Mn2GeBr6 (space group P-31m)
functional: LDA
remark: without LO-TO splitting
highest optical phonon frequency at Γ: 208 cm^-1

CeSF (space group #194)
functional: TM
D(E) averaged from about 0.2 eV below to about 0.2 eV above EF: 1.277 states/eV per atom
spin polarization near the Fermi level: 98.67 %
maximum site-projected spin moment: 0.956 Bohr magnetons

Mo2GaC MAX phase (space group P63/mmc), -1.6% uniaxial strain along [0001]
functional: PBEsol+DMFT
largest screened d-shell local moment in the paramagnetic phase: 0.074 Bohr magnetons
maximum short-time (τ = 0) d-shell moment: 1.745 Bohr magnetons
quasiparticle mass enhancement 1/Z: 1.097

Pb3CdSSe3 (space group #38), Pm ordering
functional: LDA
remark: doubtful: it includes the strain energy of another functional's geometry
relative energy E_rel (reference: Amm2 ordering): -10.03 meV per atom

NiPd2IrSi4 (space group #6)
functional: N12-SX
computed energy gap: 0.0 eV

enargite Cu3AsS4
functional: r²SCAN
lattice constant a: 7.374 Å
cell length b: 6.404 Å
cell length c: 6.125 Å
density ρ: 4.522 g/cm3
average nearest-neighbor distance: 2.254 Å
experimental value: a = 7.399, b = 6.428, c = 6.145 Å (diffraction, on the paper's own axes), density 4.37 g/cm³ (orthorhombic, experimental)

Pb2LiRbS3 (space group #8)
functional: r²SCAN
remark: doubtful: it relaxed to a cell whose proportions differ from the given one's by over 8%
electron effective mass m*: 0.73 mₑ

CoNi6Si7 (space group #123)
functional: HSE06
mean atomic volume: 11 A^3/atom

rock-salt YSb (space group Fm-3m), on the lattice of USb
functional: HSE06
D(E) averaged from about 0.2 eV below to about 0.2 eV above EF: 0.079 states/eV per atom

In2NaI3 (space group #71)
functional: GAM
electron effective mass m*: 0.44 mₑ

BaCd4GeSi2 (space group P4/mmm)
functional: BEEF-vdW
enthalpy of formation: -0.1 eV atom⁻¹

BaBiCuS2Se (space group Cmcm)
functional: vdW-DF2
hole effective mass mh* harmonically averaged over directions: 1.187 mₑ